Simulation summary

Formula	Space group	Case	Method	Total magnetic moment per atom [μB per atom]	expt.
tetragonal TiCo3Al2	P4/mmm, tetragonal	-	WC	0.07	-
cubic MnRh	Pm-3m, cubic	+2.4% (110) biaxial strain, out-of-plane dimension fixed	HSE06 hybrid DFT	2.53	-
cubic CoPt3	Pm-3m, cubic	biaxial ε∥ = -3%, (001) plane	r2SCAN+SOC	0.74	unstrained Co0.25Pt0.75 (Pm-3m): saturation moment per atom 0.7 μB
trigonal TiPt2Se4Te2	P-3m1, trigonal	-	HSE06+D3(BJ)	0.03	-